DFT results

At the r2SCAN level, Cu1 Ga1 Mg1 (#107) shows an E$_f$ of -0.08 eV atom⁻¹.
At the PET-OMat-S (machine-learned potential) level, SrZr2Pt2 (I4/mmm) shows a compression modulus of 92 GPa.
At the r²SCAN+D3(BJ) level, C2F6O3 (P-1) (at 6 GPa) shows a volume per atom of 9.5 A^3/atom. Experimentally, C2F6O3 (P-1) at ambient pressure has a volume of 12.73 Å³/atom (diffraction).
At the PBEsol level, Ga1 La1 Pt2 (#166) shows a softest optical mode frequency at q = 0 (negative if unstable) of 89.55 cm⁻¹, a ρ$_{ab}$ (phonon-limited, 300 K) of 15.00 μΩ·cm, a ρ$_c$ (phonon-limited, 300 K) of 31.97 μΩ·cm, a λ$_e$-ph of 0.476 and a conduction-electron mean free path at room temperature of 7.254 nm.
According to LAK, Ir1 Mo1 Nb1 Ru1 (#47) (using the NbRuIrCo cell parameters) has an average DOS within approximately ±0.2 eV of the Fermi level of 0.857 states/eV per atom and a mean Fermi speed of 6.207 10⁵ m/s.
At the TPSS level, Hf2 Nb1 Sb1 (#123) shows an average DOS within approximately ±0.2 eV of the Fermi level of 0.604 states/eV per atom and a mean Fermi speed of 4.420 10⁵ m/s.
At the HSE06 level, Ca4B2O6BrCl (P3m1) shows a theoretical lowest direct bandgap of 4.923 eV and a directional harmonic mean hole mass ⟨1/m$_h$*⟩⁻¹ of 1.317 m₀.
At the MACE-MPA-0 (machine-learned potential) level, Cu2 O2 Sr1 (#141) shows a volume per atom of 15.1 A^3/atom.
At the r2SCAN level, Ir1 O3 (#182) shows a lattice parameter a of 4.719 angstrom, a cell length c of 4.336 angstrom, a crystal density of 9.539 g/cc and a ⟨d$_{NN}$⟩ of 1.902 angstrom.
At the HSE06+D3 level, Hf2 Se6 Sn1 (#164) (+1.5% equibiaxial strain in (0001)) shows a theoretical lowest direct bandgap of 1.884 eV, an E$_{strain}$ of 4.799 meV/atom and an average in-plane stress (tensile positive) of 1.974 GPa.
At the optB88-vdW level, Ba7 Ca1 Cd2 (#1) shows an average DOS within approximately ±0.4 eV of the Fermi level of 1.312 states/eV per atom.
At the HSE06 level, Au3 Pt1 (#25) shows a volume per atom of 16.9 A^3/atom.
According to PBEsol, Hg1 K4 Sb2 (#166) (remark: without LO-TO splitting) has a highest Γ-point phonon frequency of 189 cm⁻¹.
At the SevenNet-l3i5 (machine-learned potential) level, MgZn2Hg3Se4Te2 (Cm) shows a G$_{VRH}$ of 14.02 GPa, a VRH-averaged elastic modulus E of 37.72 GPa, a frequency of the highest optical mode at Γ in the computed cell of 251.1 cm⁻¹, a ΔH$_{mix}$ relative to MgZn$_5$Se$_4$Te$_2$ (P31m) and MgHg$_5$Se$_4$Te$_2$ (P31m) of 2.242 meV/atom, a ν$_{VRH}$ of 0.345 and a longitudinal acoustic velocity (polycrystalline average) of 3.094 km/s.
According to r²SCAN+D3(BJ), Ag1 Ge1 S2 Se1 (#12) has a lattice parameter a of 13.12 angstrom, a lattice parameter b of 3.542 angstrom, a cell length c of 9.921 angstrom, a crystal density of 4.669 g/cc, a ⟨d$_{NN}$⟩ of 2.306 angstrom and a cell angle beta (conventional cell) of 93.42 deg.
According to PBEsol, Ti4Mn (I4/m) has a softest optical mode frequency at q = 0 (negative if unstable) of 75.97 cm⁻¹.
At the PBEsol level, Ag2 Pb1 Si1 Te4 (#121) (remark: doubtful: the gap is so narrow that the bands may be inverted) shows a directional harmonic mean hole mass ⟨1/m$_h$*⟩⁻¹ of 0.324 m₀.
According to HSEsol, Ag1 Cu1 Mg1 Si1 Te4 (#82) has a theoretical lowest direct bandgap of 1.547 eV and a directional harmonic mean hole mass ⟨1/m$_h$*⟩⁻¹ of 0.284 m₀.
According to HSE06, 2H-SiC (P63mc) (+1.5% shear strain between [1-100] and [11-20]) has a theoretical lowest direct bandgap of 5.094 eV. Experiment gives unstrained SiC (cubic, F-43m) a smallest direct gap of 6.0 eV (300 K).
At the PBEsol level, Al1 In1 P1 Sb1 (#156) shows a compression modulus of 59 GPa.
At the AM05 level, O1 S1 Zn2 (#122) (-2.4% equibiaxial strain in (100)) shows a theoretical E$_g$ of 1.40 eV. Measurements on ZnO0.5S0.5 (alloy) find a band gap of 2.6 eV (film).
According to rev-vdW-DF2, K2 S1 Se5 Sn2 (#1) (remark: doubtful: it includes the strain energy of another functional's geometry) has a ΔH$_{mix}$ relative to KSnS$_3$ (P-1) and KSnSe$_3$ (P-1) of 8.868 meV/atom.
According to PBEsol, Cd1 F6 Sr1 Zn1 (#149) (+2% equibiaxial strain in (0001), other strain components zero) has a total (electronic + ionic) dielectric constant of 7.9.
At the r2SCAN level, Ba1 Cd4 N4 Sr1 (#12) shows an E$_f$ of -0.08 eV atom⁻¹.